compound, space group, system, functional, remark, result, measured
scheelite-type SrMoO4, I41/a, at 4 GPa, vdW-DF2, -, volume 15 Å³ per atom, SrMoO4 (I41/a) at ambient pressure: volume 14.59 Å³/atom (diffraction)
La4ScSbSe2, "P2/m, No. 10", -, GGA-PBEsol, without LO-TO splitting, highest zone-center phonon 192 cm⁻¹, -
Mo2S2SeTe, -, "2D slab, both in-plane lattice constants changed by +0.8%", DFT-LDA, -, "energy relative to the unstrained cell 1.480 meV/atom; mean in-plane stress, positive in tension 1.168 N/m", -
In2Al4As5Bi, "P3m1, No. 156", -, B3LYP, -, calculated band gap 0.9 eV, -
TaVGe, "Imma, No. 74", "uniaxially strained by -2.4% along [100], zero transverse strain", GGA-PBEsol, -, "density of states within about 0.2 eV of the Fermi level 0.689 states/eV per atom; energy relative to the unstrained cell 8.561 meV/atom; uniaxial stress, positive in tension -8.099 GPa", -
LiBSe2, I-42d, -0.5% uniaxial strain along [001], rSCAN, -, "hole mass (harmonic mean over directions) 0.387 m_e; median energy of the optical transitions 6.350 eV; energy relative to the unstrained cell 0.053 meV/atom; uniaxial stress, positive in tension -0.179 GPa", -
AlB2N2As, Fmm2, -, rev-vdW-DF2, -, volume 12 Å³ per atom, -
BaIrGe, "P4/nmm, No. 129", -, SOGGA, doubtful: it relaxed to a cell whose proportions differ from the given one's by over 8%, volume 26 Å³ per atom, -
Ag2Al2S3Te, "C2, No. 5", uniaxial strain ε = +1.6% along [001], r²SCAN, -, calculated smallest direct gap 2.107 eV, -
ZrV2Te4, "Cm, No. 8", -, MVS, -, magnetic moment 0.0 μB per atom, -
Na2YBiTe4, P2/m, -, vdW-DF-C09, doubtful: it includes the strain energy of another functional's geometry, formation energy -1.0 eV per atom, -
In8AlGaAs10, "Cm, No. 8", "uniaxially strained by +2% along [010], zero transverse strain", r²SCAN, -, "energy relative to the unstrained cell 3.602 meV/atom; uniaxial stress, positive in tension 2.106 GPa", -
Mn2PdIn, "F-43m, No. 216", -, SevenNet-l3i5 (machine-learned potential), -, lowest optical phonon at the zone centre (negative if imaginary) 140.4 cm⁻¹, -
PuSb, "P6_3/mmc, No. 194", -, DFT-LDA, -, volume 29 Å³ per atom, PuSb (Fm-3m): volume 30.39 Å³/atom (diffraction)
Hg5SeTe4, "I-4m2, No. 119", sheared by +3.6% between the [001] and [110] axes, Stillinger-Weber (force field), -, energy relative to the unstrained cell 2.412 meV/atom; shear stress 0.642 GPa, -
MnGa2SbO8, Cmmm, at 10 GPa, r²SCAN, -, density of states within about 0.4 eV of the Fermi level 0.226 states/eV per atom; spin polarisation near the Fermi level 75.58 %; largest spin moment on one atom 2.323 μB, -